First-principles data

PBE gives Na2HgSI in P4/mmm a volume per atom of 31.4 Å³/atom. PET-OMat-S (machine-learned potential) predicts that Fe2Ni3Al5 in C2/m has a volume per atom of 11.9 Å³/atom. LDA gives YAlO3 in R-3c a volume per atom of 9.7 Å³/atom. In the lab, YAlO3 (P63/mmc) shows a volume of 12.34 Å³/atom (diffraction). optB88-vdW gives α-SnO in P4/nmm a volume per atom of 19.2 Å³/atom. Experimentally, SnO (P4/nmm) has a volume of 17.46 Å³/atom (diffraction). r2SCAN predicts that NbCo2Al in P4/mmm has a volume per atom of 12.6 Å³/atom. r2SCAN gives ThAl3 in P6_3/mmc a volume per atom of 21.2 Å³/atom. r²SCAN+D3(BJ) predicts that Bi7As in R3m has a volume per atom of 34.2 Å³/atom. PBEsol gives K4Na4O2ICl3 in Amm2 (remark: doubtful: it relaxed to a cell whose proportions differ from the given one's by over 8%) a volume per atom of 27.2 Å³/atom. PET-MAD-S 1.6 (machine-learned potential) gives Ta2Nb2P3N in C2 a volume per atom of 14.7 Å³/atom. rev-vdW-DF2 gives MoSeTe in P-3m1 a volume per atom of 22.9 Å³/atom. PET-OMat-S (machine-learned potential) gives WIr2 in Fd-3m a volume per atom of 15.7 Å³/atom. PET-OMAD-S (machine-learned potential) predicts that Zn2Cd2TeSe2S in P2 has a volume per atom of 25.6 Å³/atom. MACE-MPA-0 (machine-learned potential) predicts that V2FeCoPd6Ni6 in I-42m has a volume per atom of 13.1 Å³/atom. PBEsol gives Hg4ZnSe5 in R3m a volume per atom of 27.5 Å³/atom. Stillinger-Weber (force field) gives Zn5S3Se2 in R3m a volume per atom of 21.0 Å³/atom. PBE predicts that CuSi2P3 in P3m1 has a volume per atom of 18.3 Å³/atom. PBE gives Tl2ZnI3Cl in P2_1 a volume per atom of 41.7 Å³/atom. LDA predicts that MgCd2O3 in Cm has a volume per atom of 14.2 Å³/atom. optB88-vdW predicts that IrRuO4 in Cmmm has a volume per atom of 10.8 Å³/atom. MACE-MPA-0+D3(BJ) (machine-learned potential) gives demicheleite-(Cl) (BiSCl) (remark: doubtful: it relaxed to a cell whose proportions differ from the given one's by over 8%) a volume per atom of 26.3 Å³/atom. Measurements on it find a volume of 25.33 Å³/atom (diffraction). PET-MAD-S 1.6 (machine-learned potential) predicts that SnSiO4 in I4_1/amd has a volume per atom of 10.6 Å³/atom. optB88-vdW predicts that Ba2TeS in P4/mmm has a volume per atom of 38.6 Å³/atom. PBE predicts that In2Ga3AlAsP5 in P1 has a volume per atom of 23.0 Å³/atom. PBE predicts that WMoC2 in P-3m1 has a volume per atom of 10.6 Å³/atom.